Calculations on rhodochrosite (manganese(II) carbonate) (space group R3̄c, no. 167) with r²SCAN yield a theoretical electronic band gap of 3.40 eV.

With HSE06+D3(BJ), we obtain for C₄₆H₄₄N₆S₂ (space group P1̄, no. 2) a theoretical electronic band gap of 1.25 eV.

With PBEsol+DMFT, we obtain for Ru₃Co₂ (space group I4/mmm, no. 139) (+1.2% uniaxial deformation along [001]) a theoretical electronic band gap of 0.00 eV.

With HSE06, we obtain for VMoPt₈ (space group P4/m, no. 83) a theoretical electronic band gap of 0.00 eV.

Calculations on In2AsSb (space group Pmc21) with HSE06 yield a theoretical electronic band gap of 0.16 eV. Measurements on InAs0.50Sb0.50 (alloy, zinc blende, F-43m) find a band gap of 0.11 eV (film, 5 K, magneto-infrared transmission).

With GGA-PBEsol, we obtain for Sn₃S (space group P6₃22, no. 182) a theoretical electronic band gap of 0.00 eV.

With MN15, we obtain for tetragonal bismuth oxide bromide ((001) plane strained biaxially by -3%) a theoretical electronic band gap of 5.00 eV. Measurements on BiOBr (P4/nmm) find an optical gap of 2.63 eV (powder, undoped solvothermal microspheres).

Calculations on C₈H₆Se₂ (space group P2₁/c, no. 14) with SOGGA11 yield a theoretical electronic band gap of 2.48 eV.